Computed values

According to HSE06@PBE, WMoS4 (P-6m2) (at 4 GPa) has a theoretical energy band gap of 1.0 eV. Measurements on WMoS4 (alloy, P63/mmc) at ambient pressure find a band gap of 1.4 eV (photoluminescence at ambient conditions).
According to revTPSS, rhombohedral Co3NiGeSi3 (R3) (-1% biaxial strain in the (0001) plane) has a density of states within about 0.2 eV of the Fermi energy of 0.394 states/eV per atom.
At the PBEsol level, tetragonal BaFe2P2 (I4/mmm) shows a volume of 17 A^3/atom. Experiment gives BaFe2P2 (I4/mmm) a volume of 18.35 Å³/atom (diffraction).
At the PBE level, MgZn5O6 (P3m1) (+0.8% biaxial strain in the (10-10) plane) shows a unit-cell parameter c of 15.95 Å, a ρ_calc of 4.965 g/cm³, a ⟨d_NN⟩ of 2.004 Å, a d_min(Mg–first shell) of 1.987 Å, a maximum distance from Mg to its first-shell neighbors of 2.005 Å and an out-of-plane strain normal to (10-10) of -0.819 %.
According to LDA, tetragonal La2MnAlO6 (P4/mmm) (remark: doubtful) has a density of states within about 0.2 eV of the Fermi energy of 0.215 states/eV per atom and a near-E_F spin polarization of -44.82 %.
According to PBE, Heusler MnNi2Sn (Fm-3m) has a net magnetic moment μ of 1.0 μB per atom. In the lab, MnNi2Sn (Fm-3m) shows a saturation moment per atom of 1.012 μB (saturation magnetisation).
According to HSE06@PBE, CdZnTe2 (I-42d) has a theoretical direct band gap of 1.517 eV.
At the MACE-MPA-0 (machine-learned potential) level, orthorhombic TiWAl4 (Amm2) (+2% uniaxial strain along [001]) shows a volume of 15 A^3/atom.